Calculations on tetragonal Cs$_2$SrZnI$_2$Br$_4$ in I4/mmm, tetragonal with DFT-r2SCAN yield an average volume per atom of 38.5 Å3/atom.

Calculations on AcInSe2 in P21/m with MACE-MPA-0+D3(BJ) (machine-learned potential) yield an arithmetic mean of the Voigt and Reuss shear moduli of 25.65 GPa, a Young's modulus (Voigt–Reuss–Hill average) of 66.67 GPa, a polycrystalline shear wave velocity of 1.853 km/s and a θ$_D$ from the mean sound velocity of 203.4 K.

Calculations on rhombohedral WTe$_3$Se$_8$ in R$\bar{3}$m, rhombohedral (at 1 GPa) with SCAN+rVV10 (remark: doubtful) yield a mean density of states in a window of roughly ±0.4 eV centred on E$_F$ of 0.359 states/eV per atom.

With PBEsol+D3(BJ), we obtain for cubic KBaSb in F$\bar{4}$3m, cubic an arithmetic mean of the Voigt and Reuss shear moduli of 9.64 GPa, a Young's modulus (Voigt–Reuss–Hill average) of 25.42 GPa, a second-order elastic constant C$_{11}$ of 38.90 GPa, a second-order elastic constant C$_{12}$ of 15.73 GPa and a second-order elastic constant C$_{44}$ of 8.52 GPa.

Calculations on cubic TiRhCuSn in F$\bar{4}$3m, cubic with DFT-HSE06 (remark: doubtful: the cell is unstable against strain in DFT) yield an arithmetic mean of the Voigt and Reuss shear moduli of 26.36 GPa, a Young's modulus (Voigt–Reuss–Hill average) of 75.22 GPa, a second-order elastic constant C$_{11}$ of 174.7 GPa, a second-order elastic constant C$_{12}$ of 169.5 GPa, a second-order elastic constant C$_{44}$ of 75.86 GPa and a Poisson's ratio (Hill) of 0.427.

Calculations on MgZnO2 in P-4m2 with r2SCAN+rVV10 yield an average volume per atom of 11.7 Å3/atom.

With DFT-PBEsol, we obtain for half-Heusler TiRhSb in F$\bar{4}$3m, cubic (remark: without LO-TO splitting) a highest-frequency Γ mode without LO–TO splitting of 234 cm-1.

With DFT-PBEsol, we obtain for orthorhombic Rh$_2$GeSb in Pmc2$_1$, orthorhombic a bulk modulus B$_0$ of 162 GPa.

Calculations on cubic antiperovskite Sr$_3$SnO (+1.6% uniaxial strain along [001]) with HSE12 yield a computed band gap of 0.32 eV.

Calculations on cubic Sr$_2$LuPO$_6$ in Fm$\bar{3}$m, cubic with HSE06+BSE (remark: doubtful) yield a binding energy of the lowest zero-momentum exciton of 0.971 eV, a lowest optically allowed excitonic transition energy of 5.880 eV and a n(589 nm) with excitonic effects of 1.984.

Calculations on tetragonal ordered Ta$_{2.5}$Nb$_{0.5}$C$_2$ in P4/m, tetragonal (at 3 GPa) with CHGNet 0.3.0 (machine-learned potential) (remark: without LO-TO splitting) yield a highest-frequency Γ mode without LO–TO splitting of 565 cm-1.

With DFT-r2SCAN, we obtain for BaRhIrAl2 in I-4m2 (on the lattice of BaRhIrSn2) a mean density of states in a window of roughly ±0.2 eV centred on E$_F$ of 0.302 states/eV per atom, an intraband plasma frequency ω$_p$ (isotropic average) of 2.182 eV, a ħω_p,ab of 2.387 eV, a direction-averaged resistivity scaling figure of merit (ρ$_{0λ}$) of 52.41 10⁻¹⁶ Ω m² and a product of resistivity and electron mean free path in the ab plane of 48.53 10⁻¹⁶ Ω m².

Calculations on BiVO4 in I41/a (on the lattice of YVO4) with DFT-PBEsol (remark: without LO-TO splitting) yield a highest-frequency Γ mode without LO–TO splitting of 839 cm-1. In the lab, unstrained BiVO4 (monoclinic scheelite (clinobisvanite), C2/c) shows a highest zone-centre phonon of 826 cm⁻¹ (powder, Raman spectroscopy).

Calculations on C15 ZrCr2 in Fd-3m with SCAN+rVV10 yield a mean density of states in a window of roughly ±0.2 eV centred on E$_F$ of 0.644 states/eV per atom.

With PET-OMat-S (machine-learned potential), we obtain for MgCd4TeS4 in Imm2 a bulk modulus B$_0$ of 49 GPa.

Calculations on orthorhombic SrCaMg$_4$Si$_2$Sn$_2$ in Amm2, orthorhombic with DFT-HSE06 yield a mean density of states in a window of roughly ±0.2 eV centred on E$_F$ of 0.232 states/eV per atom.